{"compound": "Sn3GeSi2", "space_group": "P3m1", "system": "+0.5% biaxial strain in the (10-10) plane", "method": "PBE", "volume [Å3/atom]": 28.7}
{"compound": "ordered In0.5Ga0.5Te", "system": "ultrathin sheet", "method": "PBE", "calculated VBM–CBM gap [eV]": 1.44}
{"compound": "PbAsSe", "system": "ultrathin sheet", "method": "HSE06@PBE", "calculated smallest direct gap [eV]": 1.428}
{"compound": "wurtzite InP", "space_group": "P6_3mc, hexagonal", "method": "PBE0", "calculated VBM–CBM gap [eV]": 2.03, "experiment": "InP (P63mc): band gap 1.42 eV (nanostructure, 300 K, photoluminescence)"}